Simulation summary

hexagonal diamond Si by GGA-PBEsol → Debye characteristic temperature from elastic data 617.8 K; vs expt.: Si (diamond, Fd-3m): Debye temperature 658 K (below 4 K)
In3P2Sb [Imm2] by GGA-PBEsol → Debye characteristic temperature from elastic data 251.7 K
In4BP4As [Imm2] by DFT-LDA → Debye characteristic temperature from elastic data 294.1 K
hexagonal TiSiC$_{2}$ [P6$_{3}$mc] by GGA-PBE → Debye characteristic temperature from elastic data 688.0 K
Al3NAs2 [I-4m2] by GGA-PBE → Debye characteristic temperature from elastic data 451.8 K
monoclinic SnGe$_{3}$Si$_{2}$N$_{8}$ [Pm] by SevenNet-0 (machine-learned potential) → Debye characteristic temperature from elastic data 535.6 K
Y2GeHfO7 [Cm] by GGA-PBE → Debye characteristic temperature from elastic data 371.6 K
AuGaSe2 [R3m] by GGA-PBE → Debye characteristic temperature from elastic data 135.2 K
cubic NiNdO$_{3}$ [Pm$\bar{3}$m] by PET-OMat-S (machine-learned potential) (remark: not the ground state) → Debye characteristic temperature from elastic data 523.1 K
orthorhombic GeSi$_{9}$ [Imm2] by PET-OMAD-S (machine-learned potential) → Debye characteristic temperature from elastic data 523.2 K
NiAs-type PtBi [P63/mmc] by GGA-PBE → Debye characteristic temperature from elastic data 169.2 K; vs expt.: Debye temperature 158 K (from the low-temperature heat capacity, on a single crystal)
cubic Al$_{2}$IrLi [Fm$\bar{3}$m], in the unit cell of LiIrGa$_{2}$ by GGA-PBEsol → Debye characteristic temperature from elastic data 405.4 K
tetragonal CdSnS$_{2}$ [P4/mmm] by GGA-PBEsol → Debye characteristic temperature from elastic data 278.9 K
cubic HfSe$_{2}$ [Pa$\bar{3}$] by rev-vdW-DF2 → Debye characteristic temperature from elastic data 241.8 K
trigonal Pb$_{2}$CGe [P3m1] by DFT-LDA → Debye characteristic temperature from elastic data 208.8 K
AuIn2Sn2 [I4mm] by GGA-PBEsol → Debye characteristic temperature from elastic data 107.7 K